Task: estimate the PBE result for LiAgClBr in P4/mmm (-1.2% biaxial strain in the (100) plane).
Answer: volume 21.7 Å³ per atom

Task: estimate the r2SCAN result for AgCu₅Sn₆ in P3̄m1, no. 164.
Answer: volume 19.4 Å³ per atom

Q: What does PBEsol give for ZrSi5C3Ge3 in Pm?
A: The volume is 15.3 Å³ per atom.

Experimentally, SrTiO3 (Pm-3m) has a volume of 11.85 Å³/atom (diffraction).
Task: estimate the r2SCAN result for SrTiO3 in Amm2.
Answer: volume 12.0 Å³ per atom

Q: What does PBE give for Pt₂GeSi in Pmn2₁, no. 31 (biaxially strained by -0.75% in the (010) plane)?
A: The volume is 16.0 Å³ per atom.

Q: What does PBE give for YNbC₂ in R3̄m, no. 166?
A: The volume is 13.2 Å³ per atom.

Experiment gives unstrained HfO2 (P21/c) a volume of 11.53 Å³/atom (diffraction).
Task: estimate the PBEsol result for tetragonal HfO₂ (+2% uniaxial deformation along [001]).
Answer: volume 11.1 Å³ per atom

Task: estimate the PBEsol result for Ba₂VNbO₆ in P4/mmm, no. 123 (-0.75% uniaxial deformation along [001]).
Answer: volume 12.9 Å³ per atom